Calculations on NbV2Mn3Al6 in Imm2 with DFT-LDA (remark: doubtful: the gap is so narrow that the bands may be inverted) yield a directional harmonic mean hole mass ⟨1/m$_{h}$*⟩⁻¹ of 0.687 m_0.

Calculations on 2H-AlCuO$_{2}$ (biaxial ε$_{∥}$ = -1.2%, (11$\bar{2}$0) plane) with r2SCAN+D3(BJ)-ATM (remark: without LO-TO splitting) yield a maximum zone-center phonon frequency (no LO-TO splitting) of 887 1/cm. Experimentally, unstrained AlCuO2 (rhombohedral delafossite, R-3m) has a highest zone-centre phonon of 767.2 cm⁻¹ (Raman spectroscopy).

Calculations on monoclinic Ta-Mo compound TaMo$_{3}$ in P2/m, #10 with DFT (r2SCAN) yield an enthalpy of formation of -0.1 eV per atom.

Calculations on WC-type NbN (under biaxial strain of -3% in the (10$\bar{1}$0) plane, other dimensions fixed) with DFT (PBEsol) yield a density of states within about 0.2 eV of the Fermi energy of 0.128 states/eV per atom, an unscreened plasma energy averaged over polarisation directions of 2.252 eV, a ⟨ρλ⟩ (orientational average) of 40.02 10⁻¹⁶ Ω m², an E$_{strained}$ − E$_{unstrained}$ of 55.08 meV per atom and a half-trace of the in-plane stress tensor (compression negative) of -29.60 GPa. In the lab, NbN (Fm-3m) shows a plasma energy of 9.15 eV (film, Drude-Lorentz fit to a published dielectric function).

Calculations on GaP in P-6m2 with PET-OMAD-S (machine-learned potential) yield an enthalpy of formation of 0.1 eV per atom. Measurements on GaP (sphalerite, F-43m) find a formation enthalpy of -24.8 kcal/mol (298 K, from cell with red phosphorus, emf).

With r2SCAN-L, we obtain for V2MoCr in Fm-3m (+1.5% uniaxial strain along [110]) a V/N of 13 Å³/atom.

With DFT (PBEsol), we obtain for monoclinic Rh$_{2}$Ba$_{2}$Si$_{3}$Ge$_{3}$ in C2, #5 (-2.25% [001] uniaxial strain) a calculated band gap of 0.0 eV.

Calculations on monoclinic RhBa$_{4}$AsBrCl in P2/m, #10 (+2% strain along the [010] axis, no transverse cell relaxation) with hybrid DFT (HSE06) yield a calculated band gap of 1.2 eV.

Calculations on monoclinic ZnBa$_{2}$O$_{2}$Br$_{2}$ in C2/m, #12 with HISS+SOC yield a transverse acoustic velocity v$_{T}$ in polycrystalline form of 1.891 km s⁻¹ and a Debye temperature from elastic wave velocities of 215.2 K.

Calculations on HfZrMoN3 in P63mc with DFT (PBEsol) (remark: doubtful) yield a phonon contribution to the basal-plane electrical resistivity at room temperature of 110.5 μΩ·cm, a ρ$_{c}$ (phonon-limited, 300 K) of 247.6 μΩ·cm, an electron-phonon interaction constant lambda of 1.320 and a mean free path l$_{e}$ of conduction electrons at room temperature of 1.381 nm.

Calculations on triclinic P$_{8}$Se$_{3}$S in P1, #1 with r2SCAN+D3(BJ) yield an enthalpy of formation of 0.0 eV per atom.

With r2SCAN+D3(BJ), we obtain for hexagonal AsSeCl in P6$_{3}$mc, #186 a V/N of 24 Å³/atom.

With DFT-LDA, we obtain for tetragonal Ga$_{2}$S$_{2}$Te in I4$_{1}$md, #109 a V/N of 24 Å³/atom.

With AM05, we obtain for cubic La-Sn compound LaSn$_{2}$ in Fd$\bar{3}$m, #227 an enthalpy of formation of -0.5 eV per atom.

With rMS-RPBEl, we obtain for trigonal yttrium scandium gallium nitride (YSc$_{2}$Ga$_{3}$N$_{6}$) in P$\bar{3}$m1, #164 an average electron effective mass of 0.30 m_0.

With OFR2, we obtain for tetragonal Sc-Au-Ag compound ScAuAg in I4mm, #107 (+1% [110] uniaxial strain) a density of states within about 0.2 eV of the Fermi energy of 0.365 states/eV per atom, a mean Fermi speed of 5.518 10⁵ m/s, an E$_{strained}$ − E$_{unstrained}$ of 0.969 meV per atom and a stress along the uniaxial loading direction (positive for tension) of 1.839 GPa.